DFT results

At the r2SCAN+SOC level, Zn₃Al in R-3m shows a mean atomic volume of 14.8 Å³ per atom.

According to PET-MAD-S 1.6 (machine-learned potential), MgSc₄Zr in P4/mmm has a mean atomic volume of 24.4 Å³ per atom.

At the EAM (force field) level, PtAu₂ in P-3m1 shows a mean atomic volume of 16.4 Å³ per atom.

According to MS1, Ag₂SiS₃ in Cmc2₁ has a mean atomic volume of 21.5 Å³ per atom.

According to DFT (LDA), CaAlF₆ in Fm-3m (uniaxially strained by +0.75% along [111]) has a mean atomic volume of 15.6 Å³ per atom.

According to BEEF-vdW, Y₂Sc₂As₃S in Cmmm has a mean atomic volume of 22.4 Å³ per atom.

At the DFT-r2SCAN level, Sr₂Zn in I4/mcm shows a mean atomic volume of 38.6 Å³ per atom.

At the LAK level, AlBNP in Pmc2₁ shows a mean atomic volume of 11.7 Å³ per atom.

At the DFT-r2SCAN level, Si₂GeSn in Fmm2 (uniaxially strained by +1.5% along [001]) shows a mean atomic volume of 25.6 Å³ per atom.

According to r2SCAN+D3(BJ), ZrSe₂ in R-3m has a mean atomic volume of 26.2 Å³ per atom.

According to MACE-MPA-0 (machine-learned potential), BiGaO₃ in Cm (+2% (001) biaxial strain) has a mean atomic volume of 14.2 Å³ per atom.

According to MACE-MPA-0 (machine-learned potential), Y₃SbBi₂ in P-3m1 has a mean atomic volume of 31.3 Å³ per atom.

At the DFT-PBEsol level, rocksalt SnSe (uniaxially strained by -1.2% along [110]) shows a mean atomic volume of 26.2 Å³ per atom. In the lab, unstrained SnSe (Fm-3m) shows a volume of 27.27 Å³/atom (diffraction).

At the PET-OMat-S+D3(BJ) (machine-learned potential) level, orthorhombic SiS2 in Ibam shows a mean atomic volume of 23.8 Å³ per atom. In the lab, it shows a volume of 24.96 Å³/atom (diffraction).

According to SCAN, SrMg₂InZn in I4mm has a mean atomic volume of 25.6 Å³ per atom.

According to optB88-vdW, GeSbTe3 in R3m has a mean atomic volume of 31.2 Å³ per atom.

At the PET-MAD-S 1.6 (machine-learned potential) level, CaC2-II in C2/c shows a mean atomic volume of 16.4 Å³ per atom. As measured, CaC2 (P-1) has a volume of 16.32 Å³/atom (diffraction).

At the DFT-HSE06 level, ScPt₂Ga in I-4m2 shows a mean atomic volume of 16.0 Å³ per atom.

According to DFT-r2SCAN, NaIn₂ClBr₂ in I4/mmm has a mean atomic volume of 33.0 Å³ per atom.

At the PET-OMAD-S (machine-learned potential) level, Hf₂TiC₂ in R-3m shows a mean atomic volume of 13.7 Å³ per atom.

At the DFT-r2SCAN level, beta-brass (CuZn) shows a mean atomic volume of 12.5 Å³ per atom. Measurements on CuZn (Pm-3m) find a volume of 12.77 Å³/atom (diffraction).

According to SOGGA, CsNdS2 in P63/mmc (at 1 GPa) has a mean atomic volume of 28.5 Å³ per atom.

At the N12 level, MgTi₃N in Pm-3m shows a mean atomic volume of 14.2 Å³ per atom.

At the DFT-PBEsol level, Y6InBiCO in F-43m shows a mean atomic volume of 22.0 Å³ per atom.

At the DFT-r2SCAN level, BeCdZnTe₂Se in C2 shows a mean atomic volume of 26.5 Å³ per atom.

According to DFT-PBEsol, InGa₂Ge in R-3m has a mean atomic volume of 20.1 Å³ per atom.

At the r2SCAN+rVV10 level, MgSc₃Fe₂ in P4/mmm (remark: doubtful: the cells may be in different spin or electronic states, so their differences needn't come from the stated change) shows a mean atomic volume of 17.6 Å³ per atom.

At the PBE0 level, CsRbCa2As2 in P4mm shows a mean atomic volume of 36.3 Å³ per atom.

At the DFT-PBEsol level, LaCu₄Ga in Cmmm shows a mean atomic volume of 15.7 Å³ per atom.

According to PET-OMAD-S (machine-learned potential), fluorite-type PtSn₂ in Fm-3m (+2% (111) biaxial strain) has a mean atomic volume of 22.5 Å³ per atom. In experiments on unstrained PtSn2 (Fm-3m), the volume is 22.19 Å³/atom (diffraction).

At the AM05 level, LiTiZnGa in Pmmm shows a mean atomic volume of 14.8 Å³ per atom.

At the PET-OMAD-S (machine-learned potential) level, CoBi in P63/mmc shows a mean atomic volume of 18.0 Å³ per atom.